DFT results

Al2Ga3TlP6 (P3m1); PBEsol; calculated Eg^dir 0.531 eV
ClF (P21/c), at 6 GPa; r²SCAN+D4; calculated Eg^dir 2.373 eV
Ag2ScNaCl6 (R3), (0001) biaxial strain, ε∥ = +1.5%, ε⊥ = 0; r²SCAN+D3(BJ)-ATM; calculated Eg^dir 3.156 eV
LiRb3I8 (Cm); HSE06; calculated Eg^dir 1.897 eV
chalcopyrite lithium indium sulfide (I-42d); GW (G0W0 from r²SCAN); calculated Eg^dir 3.775 eV; vs measured: LiInS2 (orthorhombic wurtzite-type (beta-NaFeO2 type), Pna21): band gap = 3.57 eV (single crystal, 300 K, optical absorption edge)
Tl2NaKI4 (P2/m), uniaxially strained by +3% along [100]; GW (G0W0 from r²SCAN); calculated Eg^dir 4.444 eV
AlGa5P4As2 (Pmm2); HSE06; calculated Eg^dir 2.053 eV
Ca4AsSeSCl (I-4m2), uniaxially strained by +1% along [100]; LDA; calculated Eg^dir 1.297 eV
Mg5Zn2O7 (I4/mmm); r²SCAN; calculated Eg^dir 4.283 eV
silver zinc tin sulfide (I-4); DD-r²SCANH; calculated Eg^dir 1.885 eV
LiAlO2 (I41/amd); HSE06; calculated Eg^dir 8.361 eV
anatase TiO2 (I41/amd), +1.5% uniaxial strain along [100], other dimensions held; DD-PBE0; calculated Eg^dir 3.867 eV; vs measured: unstrained TiO2 (anatase, I41/amd): smallest direct gap = 3.98 eV (experiment quoted from earlier work)
InSbF6 (C2/m), +1.5% shear strain between [100] and [010]; DD-RSH-CAM+SOC (remark: doubtful: the cells may differ in a second way, such as a distortion that only some of them made, so their differences needn't come from the stated change); calculated Eg^dir 7.073 eV
HfBaSb2O8 (C2/m), cell parameters taken from BaHfAs2O8; HSE06; calculated Eg^dir 4.233 eV
Lu2La4O9 (P-3m1); LDA; calculated Eg^dir 3.804 eV
stannite-type ZnCu2GeTe4, uniaxially strained by -3% along [110]; HSE06; calculated Eg^dir 0.506 eV; energy relative to the unstrained structure 5.931 meV/atom; uniaxial stress (tension positive) -2.293 GPa
strontia (P63/mmc), initial structure: P63/mmc; QSGW; calculated Eg^dir 5.621 eV; vs measured: SrO (phase not stated): smallest direct gap = 5.79 eV (2 K, at X)
Ga2Ca3O6 (I4/mmm), under an applied pressure of 6 GPa; LDA; calculated Eg^dir 2.707 eV
CdMgO2 (R3m); HSE06; calculated Eg^dir 2.154 eV
Ca2SSe (P4/mmm), cell parameters taken from Sr2SSe; HSE06; calculated Eg^dir 3.531 eV
tetragonal barium tungstate, biaxial ε∥ = -1%, (001) plane; HSE06; calculated Eg^dir 6.418 eV
LiNbO3-type zinc metastannate; AK13; calculated Eg^dir 2.252 eV; vs measured: band gap = 3.4 eV
Sc3Se2SF3 (R32); optB86b-vdW; calculated Eg^dir 1.046 eV
Au2GeSSe2 (Cmc21); GW (G0W0 from r²SCAN); calculated Eg^dir 1.980 eV
HgRb2GeSe4 (I-42m), biaxial ε∥ = -1%, (100) plane; HSE06; calculated Eg^dir 2.701 eV
arsenic selenide (P-3m1), under an applied pressure of 1 GPa; HSE12s; calculated Eg^dir 0.892 eV; vs measured: As2Se3 (phase not stated) at ambient pressure: smallest direct gap = 2.0 eV (single crystal, 300 K, optical absorption)
wurtzite GaAs (P63mc), -0.5% biaxial strain in the (11-20) plane; HSE06; calculated Eg^dir 1.429 eV; vs measured: unstrained GaAs (F-43m): band gap = 1.43 eV (bulk)
VKBr6 (C2/m); HSE06; calculated Eg^dir 1.409 eV
BaZrF6 (Cmme), +3% biaxial strain in the (001) plane, other dimensions held; GW (G0W0 from HSE06); calculated Eg^dir 11.01 eV
AlGaY3N5 (I4mm); PBEsol; calculated Eg^dir 0.193 eV
SnTi2ZrS8 (P2/m), biaxial ε∥ = +0.75%, (001) plane; r²SCAN; calculated Eg^dir 0.628 eV
CuAuRb2Se2 (C2/m), uniaxially strained by -1% along [100]; r²SCAN; calculated Eg^dir 1.741 eV